DFT results

Q: What does PET-MAD-S 1.6 (machine-learned potential) give for tetragonal ordered Mg<sub>0.5</sub>Zn<sub>0.5</sub>O (P4/mmm) (-3% strain applied along the [110] axis)?
A: The average volume per atom is 9.4 Å^3/atom.

Task: estimate the DFT-LDA result for FrLuO2 (P63/mmc).
Answer: effective mass of electrons 0.37 m0

Task: estimate the SevenNet-0 (machine-learned potential) result for CuAuAgIn (P42/mmc).
Answer: lowest Γ-point phonon frequency excluding acoustic modes (imaginary reported as negative) 34.13 cm-1

Q: What does DFT-LDA give for hcp Ru (P6<sub>3</sub>/mmc)?
A: The average volume per atom is 13.1 Å^3/atom.
Experiment gives it a volume of 13.57 Å³/atom (diffraction).

Q: What does DFT (r2SCAN) give for TaNb2MoP4 (P3m1) (on the lattice of TaW2MoP4)?
A: The mean NN distance is 2.467 Å and the average nearest-neighbor distance at the 6-coordinate Nb site is 2.490 Å.

Q: What does r2SCAN0+SOC give for rhombohedral AlGa<sub>2</sub>B<sub>2</sub>As<sub>5</sub> (R3m)?
A: The calculated E<sub>g</sub> (direct) is 1.637 eV.

Task: estimate the DFT (r2SCAN) result for monoclinic LaTe<sub>2</sub> (lanthanum telluride) (C2/m) (remark: doubtful).
Answer: static k value 23.2

Task: estimate the DFT (PBEsol) result for orthorhombic Zn<sub>3</sub>PdNi<sub>2</sub>Rh<sub>3</sub>Al<sub>3</sub> (Imm2).
Answer: calculated band gap 0.00 eV

Task: estimate the r2SCAN+D3(BJ)-ATM+SOC result for trigonal Ti<sub>3</sub>NbAl<sub>2</sub>C<sub>2</sub> (titanium niobium aluminum carbide) (P3m1).
Answer: heat of formation -0.79 eV atom⁻¹

Task: estimate the hybrid DFT (HSE06) result for rhombohedral ordered Hg<sub>0.2</sub>Zn<sub>0.8</sub>Te (R3m) (under uniaxial strain of +3% in the [1-100] direction, other dimensions fixed) (remark: without LO-TO splitting).
Answer: highest optical phonon frequency at Γ 190 cm-1

Task: estimate the DFT (PBEsol) result for rhombohedral KAg<sub>2</sub>YCl<sub>6</sub> (potassium silver yttrium chloride) (R-3).
Answer: average volume per atom 28.9 Å^3/atom

Task: estimate the evGW0@r2SCAN result for monoclinic AgZnInSe<sub>3</sub> (silver zinc indium selenide) (Cm) (in the AgCdInSe<sub>3</sub> lattice).
Answer: calculated band gap 0.63 eV

Task: estimate the HSE03 result for hexagonal AlCo<sub>3</sub>Ge<sub>2</sub> (aluminum cobalt germanide) (P6/mmm).
Answer: electronic density of states near the Fermi level (within about 0.2 eV) 0.231 states/eV per atom, spin polarization near the Fermi level -19.21 % and maximum site-projected spin moment 0.490 μ_B

Task: estimate the hybrid DFT (HSE06) result for ZnGaAlS2O2 (C2) (-1% biaxial strain in the (001) plane).
Answer: lowest Γ-point phonon frequency excluding acoustic modes (imaginary reported as negative) 109.1 cm-1

Task: estimate the DFT (r2SCAN) result for trigonal PtHf<sub>3</sub>S<sub>3</sub>Se<sub>5</sub> (P3m1) (remark: doubtful: it includes the strain energy of another functional's geometry).
Answer: heat of formation -1.34 eV atom⁻¹

Task: estimate the DFT (r2SCAN) result for In2GaP2Sb (I-4m2) (at 1 GPa).
Answer: relative volume change -1.531 %